Formula; Symmetry; Theory; ΔH_f [eV atom⁻¹]; experiment
CaHgO2; P6_3/mmc, #194; DFT-r2SCAN; -1.9; -
Li2BaTe2; P-3m1, #164; DFT-PBE; -1.3; -
CuZnPS4; I-4, #82; DFT-r2SCAN; -0.5; -
lithium aluminate; I-42d, #122; DFT-HSE06; -2.8; LiAlO2 (P41212): formation enthalpy -1190 kJ/mol, or -3.08 eV/atom (298 K, Kubaschewski's thermochemical tables)
CeNi3RhB; P6/mmm, #191; DFT-r2SCAN; -0.5; -
Ta3W2Ge3C; P63/mcm; DFT-r2SCAN; -0.2; -
LaReC2; Pnma, #62; DFT-r2SCAN; -0.1; -
NaHfMnH6; F-43m; DFT-PBE; -0.3; -
C15 ZrFe2; Fd-3m, #227; DFT-r2SCAN; -0.2; formation enthalpy -75 kJ/mol (298.15 K, value recommended from a review of earlier thermodynamic measurements)
Rb2MnVCl6; Fm-3m; r2SCAN+U; -1.9; -
Rb2Zn3TeS3; Cc; r2SCAN+rVV10; -1.1; -
magnesium bromide chloride; P2_1/c, #14; HSE06+D3; -1.9; -
Sr2CoO4; P2_1/m, #11; DFT-r2SCAN; -2.3; -
GaMoO3; C2/m, #12; r2SCAN+U; -2.1; -
Cs2AgZnF6; P4_2/mnm, #136; DFT-r2SCAN; -2.4; -
Ti2O3; C2/m; DFT-r2SCAN; -3.1; Ti2O3 (trigonal, R-3c): formation enthalpy -1521 kJ/mol (298 K)